[DFT-r2SCAN] intermetallic Ta2Pd3 in #69: mean atomic volume = 15.9 Å^3/atom
[DFT-PBEsol] intermetallic BaZn3In in #107: lowest Γ-point phonon frequency excluding acoustic modes (imaginary reported as negative) = 37.54 cm⁻¹
[BEEF-vdW] intermetallic Ta2ZnAl in #38: mean atomic volume = 16.6 Å^3/atom
[DFT-PBEsol] MgO (magnesium oxide) in #136, under uniaxial strain of -1.5% in the [110] direction: lowest Γ-point phonon frequency excluding acoustic modes (imaginary reported as negative) = 101.2 cm⁻¹, directionally averaged lattice thermal conductivity κL at 300 K = 68.66 W/m-K, in-plane (⊥ c) lattice thermal conductivity at 300 K = 61.58 W/m-K, c-axis phonon thermal conductivity κph at T = 300 K = 82.84 W/m-K, Tr(κL)/3 at 300 K with zero isotopic mass variance = 74.03 W/m-K [experimental value: unstrained MgO (Fm-3m): thermal conductivity = 36 W/(m K) (filler material), thermal conductivity = 60 W/(m K) (295 K), thermal conductivity = 37 W/(m K) (ceramic, 300 K)]
[DFT-PBEsol] La2CaSnO6 in R-3: mass per unit volume = 6.144 g cm⁻³, average nearest-neighbor distance = 2.149 angstrom, lattice constant a = 5.944 angstrom, unit-cell parameter c = 14.11 angstrom, avg. NN distance at the Ca site (6 neighbors) = 2.290 angstrom
[DFT (LDA)] Ru5Ge (ruthenium germanide) in #10, under uniaxial strain of +2% in the [010] direction, other dimensions fixed: average DOS within approximately ±0.2 eV of the Fermi level = 1.099 states/eV per atom
[DFT-r2SCAN] MgTlBiCl6 (magnesium thallium bismuth chloride) in #149, biaxially strained by -2.4% in the (11-20) plane: mean atomic volume = 30.4 Å^3/atom
[DFT-PBEsol] Ti4Bi2Sb5As in #38, (010) plane strained biaxially by +2.4%, remaining dimensions unchanged: computed bandgap = 0.00 eV
[HISS] intermetallic ZrRuPdGa in #216 (remark: without LO-TO splitting): highest optical phonon frequency at Γ = 213 cm⁻¹
[DFT (LDA)] Hf2Mo2C3N in #47: average DOS within approximately ±0.2 eV of the Fermi level = 0.459 states/eV per atom
[rMS-RPBEl] ordered Pd4Te0.5S0.5 in #81, biaxially strained by -2.4% in the (001) plane: average DOS within approximately ±0.2 eV of the Fermi level = 0.461 states/eV per atom
[DFT-PBEsol] intermetallic WPtRu in #129: c33 = 506.5 GPa, c44 = 113.5 GPa, isotropically averaged Drude plasma energy = 5.498 eV, Drude plasma frequency for light polarized in the basal plane = 6.395 eV, orientation-averaged ρλ product = 9.401 10⁻¹⁶ Ω m², product of resistivity and electron mean free path in the ab plane = 6.913 10⁻¹⁶ Ω m²